First-principles data

According to SevenNet-0 (machine-learned potential), AlScO3 (R32) (R3-type order, 43% pairs of dissimilar atoms) has an average volume per atom of 10 A^3/atom. As measured, AlScO3 (Pnma) has a volume of 9.30 Å³/atom (293 K, diffraction).

At the DFT (r2SCAN) level, Sn2Os2Ho (I4/mmm) (under an applied pressure of 1 GPa) shows an average volume per atom of 21 A^3/atom.